* rhombohedral Bi1 O6 Sc3 (R32, no. 155), R3 order with 38% unlike pairs: MACE-MPA-0 (machine-learned potential) shear modulus (Hill average) 61.56 GPa, Young's modulus (Hill average) 160.9 GPa, highest zone-centre vibration of the computed cell 645.0 cm⁻¹, energy relative to the R3 order with 50% unlike pairs 2.217 meV/atom, Poisson's ratio (Hill average) 0.307, longitudinal speed of sound in a polycrystal 6.299 km/s
* cubic Ge1 Ti1 (F-43m, no. 216): PBEsol volume 24 Å³ per atom
* tetragonal Fe1 Ni2 (I4/mmm, no. 139): PBEsol lattice constant a 2.472 Å, lattice constant c 10.44 Å, density 9.020 g/cm³, mean distance to the nearest neighbour 2.463 Å [observed: Fe1 Ni2 (awaruite, Pm-3m): density 8.1 g/cm³ (natural mineral, specific gravity, minor Co, S and SiO2)]
* trigonal ordered InTe0.25Se0.375S0.375 (P3m1, no. 156): PET-OMat-S+D3(BJ) (machine-learned potential) bulk modulus 29 GPa
* orthorhombic Mn2 Pd1 Pt1 (Pmmm, no. 47): revPBE (remark: not the ground state) net magnetic moment 2.2 μB per atom
* Bi2Sb2As3Br3 (Cm): PBE+D3(BJ) lattice constant a 15.18 Å, lattice constant b 4.053 Å, lattice constant c 9.179 Å, density 6.621 g/cm³, mean distance to the nearest neighbour 2.751 Å, β of the conventional cell 90.70 °
* trigonal Na6 O1 Se5 (P3, no. 143): PBEsol volume 24 Å³ per atom
* trigonal Ba3 N8 O6 P6 (P-3, no. 147), +1.5% shear strain between [1-100] and [11-20]: PBEsol calculated smallest direct gap 4.590 eV
* VNbS4, sheet, -1% uniaxial strain along a shortest lattice vector: MACE-MPA-0 (machine-learned potential) energy relative to the unstrained cell 0.950 meV/atom, uniaxial stress, positive in tension -1.004 N/m
* trigonal La1 O3 Y1 (P3m1, no. 156): GW (G0W0@PBE) calculated band gap 5.7 eV
* tetragonal Co1 Si2 Ta1 Zr1 (I-4m2, no. 119), -2% biaxial strain in the (001) plane: PET-OMat-S (machine-learned potential) energy relative to the unstrained cell 12.51 meV/atom, mean in-plane stress, positive in tension -6.729 GPa
* MoPt2 (Immm): PBEsol volume 15 Å³ per atom [observed: volume 14.77 Å³/atom (diffraction)]
* cubic perovskite SrHfO3: LDA calculated smallest direct gap 3.892 eV [observed: SrHfO3 (Pnma): band gap 6.1 eV (film, spectroscopic ellipsometry)]
* monoclinic ordered Si1.5Ge0.5C (Cm, no. 8): PET-MAD-S 1.6 (machine-learned potential) shear modulus (Hill average) 93.19 GPa, Young's modulus (Hill average) 232.7 GPa, Poisson's ratio (Hill average) 0.249, Vickers hardness (empirical estimate) 14.07 GPa, longitudinal speed of sound in a polycrystal 8.562 km/s, transverse speed of sound in a polycrystal 4.953 km/s
* hexagonal C1 Ge1 (P6_3/mmc, no. 194), at 1 GPa: GFN1-xTB (tight binding) calculated band gap 1.5 eV
* GaAlP2 (P3m1): PBE+D3 volume 21 Å³ per atom